According to r2SCAN+D3, FeB-type YNi (Pnma) has an E_f of -0.37 eV atom⁻¹.
At the r2SCAN level, MnGeO3 (Pbca) (remark: in its own antiferromagnetic order) shows a total magnetic moment per atom of 0.00 μB per atom.
At the r2SCAN level, FeCuSe₂ (P4̄2m) shows a V/N of 21.5 Å³ per atom. As measured, FeCuSe2 (P-42c) has a volume of 21.12 Å³/atom (diffraction).
At the PBE0 level, Na3VB6O13 (P212121) (remark: it relaxed far from the starting structure) shows a V/N of 10.9 Å³ per atom. In the lab, it shows a volume of 10.77 Å³/atom (273 K, diffraction).
According to r2SCAN, cotunnite-type CaH₂ (Pnma) has a V/N of 11.8 Å³ per atom. When it is measured, the volume is 11.98 Å³/atom (diffraction).
At the optB86b-vdW level, Ba₂RbP₅O₁₅ (Pc) shows a V/N of 15.0 Å³ per atom. In experiments on it, the volume is 14.94 Å³/atom (173 K, diffraction).
At the PBE+D3 level, KH₃Se₂O₆ (Pbcn) shows a length of lattice vector a of 16.005 Å, a lattice constant b of 6.272 Å and a unit-cell parameter c of 6.384 Å.
At the RPBE level, orthorhombic perovskite FeSmO₃ shows a length of lattice vector a of 5.745 Å, a lattice constant b of 7.816 Å and a unit-cell parameter c of 5.441 Å. Experiment gives it a = 5.595, b = 7.707, c = 5.399 Å (powder XRD, on the paper's own axes).
At the MS2 level, Sn2P2Se6 (P21/c) shows a length of lattice vector a of 6.888 Å, a lattice constant b of 7.832 Å, a unit-cell parameter c of 11.785 Å and a unit-cell angle β of 124.92 degrees. In experiments on it, a = 6.808, b = 7.682, c = 11.667 Å (single crystal, 293 K, single-crystal X-ray diffraction, on the paper's own axes).
According to PBEsol, at 300 K with vibrations, on the crystal relaxed again in that, epsilon-FeSi has a V/N of 10.8 Å³ per atom.
According to RPBE, rock-salt EuTe (Fm3̄m) (remark: without LO-TO splitting) has a highest Γ-point phonon frequency of 98 cm^-1. When EuTe (Fm-3m) is measured, the highest zone-centre phonon is 109.5 cm⁻¹ (film, 5 K, far-infrared transmission).
According to r2SCAN+D4, WAg₂O₄ (Pnn2) has a V/N of 13.3 Å³ per atom.
At the PBE+D3 level, FeNaO₂ (Pna2₁) shows an E_f of -1.55 eV atom⁻¹. Measurements on it find a formation enthalpy of -698.3 kJ/mol (orthorhombic, 298 K).
According to vdW-DF2, Cr3Ir (Pm-3n) has a length of lattice vector a of 4.780 Å. As measured, it has a = 4.678 Å (A15).
According to PBE, Yb2CdS4 (Fd-3m) has a length of lattice vector a of 11.205 Å. When it is measured, a = 11.068 Å (spinel).
At the r2SCANh level, L21 InTiPd₂ shows an E_f of -0.68 eV atom⁻¹.
According to PET-MAD, Reuss's bound at 300 K, on a structure that the potential relaxed and DFT didn't, CsSCN (Pnma) has a K0 of 9 GPa. Measurements on it find a bulk modulus of 13.2 GPa (adiabatic).
At the B3LYP level, CdK₃B₅O₁₀ (P2₁/c) (remark: it relaxed far from the starting structure) shows a length of lattice vector a of 7.833 Å, a lattice constant b of 19.580 Å, a unit-cell parameter c of 8.565 Å and a unit-cell angle β of 120.15 degrees.
According to LAK, γ-CuBr (F4̄3m) has an E_f of -0.44 eV atom⁻¹. When it is measured, the formation enthalpy is -104.6 kJ/mol (298 K).
At the r2SCAN with independent particles and HSE06's gap, where absorption reaches 1 per μm level, Zn₂CaN₂ (P3̄m1) (using the r²SCAN-relaxed structure) shows a theoretical optical bandgap (Eg^opt) of 1.93 eV. In the lab, it shows a band gap of 1.9 eV (crystalline Zn2CaN2, powder, 300 K, optical absorption).
At the r2SCANh level, alpha-GaN (using the r²SCAN-relaxed structure) shows a theoretical direct gap Eg^dir of 3.07 eV. In the lab, GaN (P63mc) shows a band gap of 3.39 eV (300 K).
At the RPBE level, Heusler AlZrNi₂ shows a length of lattice vector a of 6.175 Å. In the lab, AlZrNi2 (Fm-3m) shows a = 6.12 Å.
According to HSE06+D3, FeB-type PtY has an E_f of -1.35 eV atom⁻¹. Measurements on PtY (Pnma) find a formation enthalpy of -208 kJ/mol (powder, direct synthesis calorimetry at 1473 K).
According to optB88-vdW, zinc-blende GaP has a length of lattice vector a of 5.506 Å. When it is measured, a = 5.45 Å (zincblende, 300 K).
According to PBEsol-1/2, MnPS₃ (C2/m) (after r2SCAN+rVV10 structural relaxation) has a theoretical direct gap Eg^dir of 1.95 eV. Experiment gives it a band gap of 3.0 eV.
According to BEEF-vdW, Fe₄Bi₂O₉ (Pbam) has a spin magnetic moment μS on the iron atom of 3.65 μB and a spin magnetic moment μS on the oxygen atom of 0.19 μB. When it is measured, the ordered moment is 3.52 μB (single crystal, for Fe, 15 K, single-crystal neutron diffraction).
At the PBE+D3 level, FeGeO₆H₆ (P1) (remark: D3 may have made this false) shows a V/N of 7.6 Å³ per atom.
At the PBEsol level, β-GaS (P6₃/mmc) shows an E_f of -0.66 eV atom⁻¹. Experiment gives it a formation enthalpy of -194.1 kJ/mol, or -1.006 eV/atom (298 K).
At the AM05 level, CuCa₂O₃ (Immm) shows a V/N of 12.3 Å³ per atom. Measurements on CuCa2O3 (Immm) find a volume of 12.56 Å³/atom (diffraction).
At the PET-OMATPES (a learned potential that was trained on r2SCAN), at its own relaxed structure and not DFT's level, chalcocyanite (CuSO₄) shows a V/N of 11.2 Å³ per atom. Experimentally, CuSO4 (Pnma) has a volume of 11.36 Å³/atom (diffraction).
At the BLYP level, Gd₅Si₃ (P6₃/mcm) shows a V/N of 26.8 Å³ per atom. Experimentally, it has a volume of 25.19 Å³/atom (diffraction).
According to r2SCAN, lillianite (Bi₂Pb₃S₆) has an elastic stiffness constant C33 of 87.9 GPa, an elastic stiffness constant C44 of 5.4 GPa and an elastic stiffness constant C66 of 34.4 GPa.